DFT results

r²SCAN run on W2MoGeSi5 in Cm, +2% biaxial strain in the (100) plane finished: average volume per atom = 14.2 Å^3/atom
r²SCAN run on Al in Fm-3m finished: average volume per atom = 15.8 Å^3/atom [measured: volume = 16.41 Å³/atom (diffraction)]
GGA-PBE run on ordered In1.5Ga0.5O3 in R3, No. 146 finished: average volume per atom = 12.4 Å^3/atom
PBE+D3(BJ) run on WMo2ReS8 in P3m1, No. 156, (0001) plane strained biaxially by +2.4% finished: average volume per atom = 17.8 Å^3/atom
PET-MAD-S 1.6 (machine-learned potential) run on CoNi3Si8 in R-3m, +0.5% biaxial strain in the (0001) plane finished: average volume per atom = 12.8 Å^3/atom
MACE-MPA-0 (machine-learned potential) run on CoPd in P4/mmm, No. 123, (001) plane strained biaxially by +2% finished: average volume per atom = 13.7 Å^3/atom
PET-OMAD-S (machine-learned potential) run on Y2Hf2O7 in C2/m, No. 12 finished: average volume per atom = 15.9 Å^3/atom
PET-MAD-S 1.6 (machine-learned potential) run on SiO2 in P1, +0.5% biaxial strain in the (001) plane finished: average volume per atom = 17.1 Å^3/atom [measured: unstrained SiO2 (P1): volume = 14.74 Å³/atom (diffraction)]